Computed values

RhCo [P-6m2] was studied in DFT-PBEsol, where its formation energy equals 0.07 eV/atom.
a (010)-oriented ordered W0.5Mo0.5Si2 surface [Cmmm] (7.8 Å thick film) was studied in DFT-PBEsol, where its work function equals 4.46 eV.
ordered Cd0.25Hg0.75I1.25Br0.75 [Pmm2] was studied in MACE-MPA-0+D3(BJ) (machine-learned potential), where its formation energy equals -0.72 eV/atom.
Within DFT-PBEsol, strontium chloride (SrCl2) [P-62m] is found to have a mean electronic relative permittivity of 3.390, a long-wavelength refractive index (mean over directions) of 1.841 and a birefringence (extraordinary less ordinary index) of -0.019. Experiment gives SrCl2 (Fm-3m) an electronic permittivity of 2.86 (Lorentz-oscillator analysis of infrared reflectivity) and a refractive index of 1.65 (at 589 nm).
Within revPBE, a (111)-oriented cubic lutetium dihydride surface (11.6 Å thick film) is found to have a density of states within about 0.2 eV of the Fermi level of 0.206 states/eV per atom.
Within DFT (LDA), ordered TiS1.5Te0.5 [P3m1] is found to have a density of states within about 0.4 eV of the Fermi level of 0.648 states/eV per atom.
Within DFT-PBE, the (11-20) surface plane of germanium monosulfide (GeS) [R3m] (5.6 Å thick film) is found to have an electron affinity of 4.13 eV. As measured, GeS (Pnma) has an electron affinity of 4.11 eV (photoemission ionisation energy minus band gap).
A Zr(Ta) center in TaCuS2 [P6_3mc] (1 in every 8 substituted) was studied in revPBE, where its density of states within about 0.4 eV of the Fermi level equals 0.097 states/eV per atom.
Within DFT (LDA), TiAlN2 [P3m1] is found to have a density of states within about 0.2 eV of the Fermi level of 0.581 states/eV per atom and a mean Fermi velocity of 1.848 10⁵ m/s.
CdNiTiTe4 [R3m] was studied in DFT (LDA), where its volume equals 23.6 Å³/atom.
A C(N) center (next to 6 Nb) in TaNb2N3 [P-6m2] (1 in every 12 substituted) was studied in SevenNet-0 (machine-learned potential), where its substitution energy equals 1.73 eV.
Within DFT-PBEsol, the (0001) surface of β-Si3N4 [P63/m] (4.4 Å film) (remark: doubtful: it includes the strain energy of another functional's geometry) is found to have a surface energy of 3.14 J/m2. When Si3N4 (phase not stated) is measured, the mean surface energy is 1.8 J/m² (clean powder surface).
The (11-20) surface of BiSb3 [R3m] (8.7 Å film) was studied in PET-OMAD-S (machine-learned potential), where its surface energy equals 0.36 J/m2.
A neutral V(W) center in TaWTe4 [P-6m2] (supercell size: 24 atoms, reference: pure elements) was studied in rev-vdW-DF2, where its formation energy equals 2.24 eV.
The (111) surface plane of calcium fluoride (CaF2) [Fm-3m] (12.6 Å thick film) was studied in DFT-PBE, where its calculated smallest direct gap equals 6.962 eV. As measured, bulk CaF2 (fluorite, Fm-3m) has a smallest direct gap of 11.7 eV (single crystal, Γ15-Γ1 interband transition, above exciton peak, reflection spectra).
RuNi2AgAl4 [P4/mmm] was studied in DFT (LDA), where its density of states within about 0.4 eV of the Fermi level equals 0.440 states/eV per atom.
Within DFT-PBE, GeCO4 [Cc] (remark: doubtful) is found to have a mean electron effective mass of 0.86 m_e.
A sheet of In2Te3 [R-3m] (1 layer) was studied in DFT (LDA), where its work function equals 5.52 eV.
Within SevenNet-0 (machine-learned potential), hafnium nitride (HfN) [P-6m2] is found to have a volume of 12.0 Å³/atom. Measurements on HfN (Fm-3m) find a volume of 11.53 Å³/atom (diffraction).
orthorhombic silver indium sulfide was studied in revPBE+D3, where its calculated widest gap near the Fermi level equals 0.743 eV and its calculated gap between filled and empty levels equals 0.743 eV. As measured, it has a band gap of 1.98 eV (300 K, polarized electroreflectance).
a (010)-oriented ordered Sn0.5Ge0.5S surface [Cm] (5.9 Å thick film) was studied in DFT-PBE, where its ionization energy equals 4.67 eV.
Within DFT-PBEsol, a (11-20)-oriented 2H-aluminum phosphide surface (3.9 Å thick film) is found to have a surface energy of 0.79 J/m2.
a (100)-oriented ordered Si0.5Ge0.5 surface [Imm2] (H-passivated thin film, t = 5.9 Å) was studied in DFT-PBEsol, where its ionization energy equals 4.70 eV.
gold diantimonide (AuSb2) [Pa-3] was studied in PET-OMat-S (machine-learned potential), where its volume equals 25.8 Å³/atom. As measured, AuSb2 (Pa-3) has a volume of 24.60 Å³/atom (diffraction).